CsAgCl3 (I4/mmm): calculated and measured properties

Volume: lab: 28.23 Å³/atom (diffraction) | calculated: HSE06+D3 27.71 Å³/atom; HSEsol 27.8 Å³/atom; PBE 30.16 Å³/atom; r²SCAN+rVV10 26.85 Å³/atom; r2SCAN 27.82 Å³/atom; r²SCANh 28.59 Å³/atom; vdW-DF3-opt2 26.98 Å³/atom
Lattice constant a: lab: 7.222 Å (diffraction) | calculated: r2SCAN 7.248 Å
Lattice constant c: lab: 10.824 Å (diffraction) | calculated: r2SCAN 10.55 Å